Al₃As₂Sb (P3m1, #156) ((0001) biaxial strain, ε = -1%) was studied in LDA (remark: doubtful), where its conduction-band effective mass equals 0.20 m0.

Within LDA, ordered Sc₀.₈In₀.₂N (Immm, #71) is found to have a conduction-band effective mass of 0.29 m0.

Within PBEsol, CdZnMg₄O₆ (Pm, #6) (+1% (001) biaxial strain, out-of-plane dimension fixed) is found to have a conduction-band effective mass of 0.27 m0.

Within PBEsol, TiSi₃O₈ (C2/m, #12) (remark: doubtful) is found to have a conduction-band effective mass of 2.28 m0.

cubic BAs was studied in PBE, where its conduction-band effective mass equals 0.30 m0.

ordered Sn₀.₂₅Si₀.₇₅O₂ (P2/m, #10) ((001) biaxial strain, ε = -0.8%) was studied in PBE, where its conduction-band effective mass equals 0.46 m0.

Within PBEsol, ordered Ba₀.₅Sr₀.₅F₂ (R-3m, #166) is found to have a conduction-band effective mass of 0.49 m0.

ordered Ga₀.₄Al₀.₆P₀.₈As₀.₂ (R3m, #160) was studied in LDA, where its conduction-band effective mass equals 0.33 m0.

Within RPBE, NbZrCaKO₆ (F-43m, #216) is found to have a conduction-band effective mass of 0.49 m0.

GeSSe (P3m1, #156) was studied in rSCAN (remark: doubtful: the gap is so narrow that the bands may be inverted), where its conduction-band effective mass equals 0.28 m0.

Li₂ClF (P4/mmm, #123) was studied in PBEsol, where its conduction-band effective mass equals 0.54 m0.

ZrSiC₂ (R3m, #160) was studied in PBEsol, where its conduction-band effective mass equals 0.49 m0.

Y₄P₂Te₃ (P-43m, #215) was studied in r2SCAN, where its conduction-band effective mass equals 0.28 m0.

Within PBE, ordered Zn₀.₅Cd₀.₅GeO₃ (R3, #146) is found to have a conduction-band effective mass of 0.19 m0.

SnGe₂N₄ (Imma, #74) ((001) biaxial strain, ε = +0.75%) was studied in LDA, where its conduction-band effective mass equals 0.12 m0.

Al₂Ga₃InSb₆ (Cm, #8) was studied in r2SCAN, where its conduction-band effective mass equals 0.06 m0.

paraelectric NbLiO₃ (under an applied pressure of 4 GPa) was studied in PBE, where its conduction-band effective mass equals 0.58 m0.

ordered Hf₀.₂₅Zr₀.₇₅Se₂ (P-43m, #215) was studied in LDA, where its conduction-band effective mass equals 0.22 m0.

Within PBEsol+D3(BJ), ZnInAlO4 (Imma) (-4.5% uniaxial strain along [010]) is found to have a conduction-band effective mass of 0.26 m0.

Within mBJ, Zn₃CaO₄ (Amm2, #38) ((010) biaxial strain, ε = +1%) is found to have a conduction-band effective mass of 0.40 m0.

In the lab, unstrained Ga2CdSe4 (I-4) shows an electron mass of 0.14 m_e (single crystal, 13 K, analysis of measured exciton spectra). defect chalcopyrite Ga₂CdSe₄ (I-4, #82) ((001) biaxial strain, ε = +3%) was studied in LDA, where its conduction-band effective mass equals 0.12 m0.

ScB₅N₆ (Amm2, #38) (in the unit cell of AlB₅N₆) was studied in PBE+D3(BJ), where its conduction-band effective mass equals 0.66 m0.

Within PBE+D3(BJ), FeOCl-type ZrNI is found to have a conduction-band effective mass of 0.41 m0.

Within revPBE, GaSc₂YN₄ (I4/mmm, #139) is found to have a conduction-band effective mass of 0.33 m0.

Within PBEsol, Sc2TaNbO8 (I-4) (-2% biaxial strain in the (001) plane) is found to have a conduction-band effective mass of 2.91 m0.

Within r2SCAN, SnGe3Si2N8 (Pm) (+4.5% shear strain between [001] and [010]) is found to have a conduction-band effective mass of 0.30 m0.

Within r2SCAN, HfO₂ (C2/m, #12) (+1.6% (100) biaxial strain, out-of-plane dimension fixed) is found to have a conduction-band effective mass of 2.45 m0.

Within LDA, Br₂Cl₃F₃ (Cm, #8) (uniaxial strain ε = -3.6% along [010]) (remark: doubtful: it relaxed to a cell whose proportions differ from the given one's by over 8%) is found to have a conduction-band effective mass of 0.90 m0.

Within mBJ, Nb₂AgNaO₆ (R3, #146) (remark: doubtful) is found to have a conduction-band effective mass of 1.09 m0.

SnSrS₃ (R3m, #160) was studied in GLLB-SC, where its conduction-band effective mass equals 0.27 m0.

Within AM05, HfGeSi₂O₈ (Imm2, #44) is found to have a conduction-band effective mass of 0.38 m0.

Within PBEsol, LiNbCl6 (R-3) (-2.4% uniaxial strain along [0001], other dimensions held) is found to have a conduction-band effective mass of 1.39 m0.